- ordered Ba$_{0.5}$Sr$_{0.5}$Zr$_{0.5}$Ti$_{0.5}$O$_{3}$ [Pmm2, #25], uniaxial strain ε = +1.5% along [001]: DFT-PBE electron effective mass 0.68 m₀
- ordered Ga$_{0.5}$Al$_{0.5}$P [P$\bar{4}$m2, #115]: DFT-PBE lattice parameter along the a axis 3.895 Å, unit-cell edge length c 5.500 Å, mass per unit volume 3.157 g/cm³, mean nearest-neighbour (NN) spacing 2.382 Å, shortest Al–X distance (X in the first shell) 2.380 Å, maximum distance from Al to its first-shell neighbors 2.380 Å
- ordered PbS$_{0.25}$Se$_{0.25}$Te$_{0.5}$ [C2/m, #12], uniaxial strain ε = -1.5% along [100]: rev-vdW-DF2 strain-induced change in total energy 0.968 meV/atom, σ (uniaxial, tension positive) -0.635 GPa
- ordered Sc$_{0.5}$Ga$_{0.5}$N [R$\bar{3}$m, #166], -0.5% equibiaxial strain in (10$\bar{1}$0): optB88-vdW theoretical bandgap 1.55 eV
- 2H-tungsten disulphide: optB88-vdW (remark: without LO-TO splitting) ω$_{max}$(Γ) 425 cm-1; vs measured: highest zone-centre phonon 438.3 cm⁻¹ (powder, 300 K, infrared reflectance)
- ordered PbS$_{0.5}$Se$_{0.5}$ [P4/mmm, #123], uniaxial strain ε = +1% along [001]: TPSS strain-induced change in total energy 1.103 meV/atom, σ (uniaxial, tension positive) 1.227 GPa
- hexagonal diamond tin [P6$_{3}$/mmc, #194]: MACE-MPA-0 (machine-learned potential) B$_{0}$ 39 GPa; vs measured: Sn (β, I41/amd): bulk modulus 58.2 GPa (293 K)
- ordered PbS$_{0.8}$Se$_{0.2}$ [C2/m, #12], biaxially strained by +3% in the (001) plane, cell otherwise fixed: DFT (r2SCAN) mean nearest-neighbour (NN) spacing 3.006 Å, shortest S–X distance (X in the first shell) 2.986 Å, maximum distance from S to its first-shell neighbors 3.106 Å
- GeSiO4 [Cmmm], +3% uniaxial strain along [010]: optB88-vdW strain-induced change in total energy 10.03 meV/atom, σ (uniaxial, tension positive) 11.35 GPa
- iron arsenide (FeAs) [F$\bar{4}$3m, #216]: DFT-PBE volume per atom 18.3 Å3/atom; vs measured: FeAs (Pnma): volume 13.81 Å³/atom (diffraction)
- cadmium(II) iodide (CdI$_{2}$), 2D form: DFT-PBE directionally averaged hole effective mass (harmonic mean) 0.702 m₀
- TaMo$_{3}$N$_{4}$ [P2/m, #10], uniaxial strain ε = +2.25% along [001]: PET-OMAD-S (machine-learned potential) strain-induced change in total energy 8.415 meV/atom, σ (uniaxial, tension positive) 12.34 GPa
- ordered Li$_{3}$P$_{0.5}$As$_{0.5}$ [P$\bar{6}$m2, #187], biaxially strained by +4.5% in the (10$\bar{1}$0) plane, cell otherwise fixed: AM05 electron effective mass 0.30 m₀
- WHfC$_{2}$ [R$\bar{3}$m, #166]: DFT (LDA) density of states within about 0.2 eV of the Fermi energy 0.273 states/eV per atom, Fermi-surface average of v$_{F}$ 6.308 10⁵ m/s
- FeSbI [Pmn21]: SevenNet-0 (machine-learned potential) (remark: doubtful: it relaxed to a cell whose proportions differ from the given one's by over 8%; without LO-TO splitting) ω$_{max}$(Γ) 236 cm-1
- ScCu$_{2}$InO$_{4}$ [P$\bar{3}$m1, #164]: SevenNet-l3i5+D3(BJ) (machine-learned potential) min. optical phonon freq. at Γ (imag. as negative) 42.43 cm-1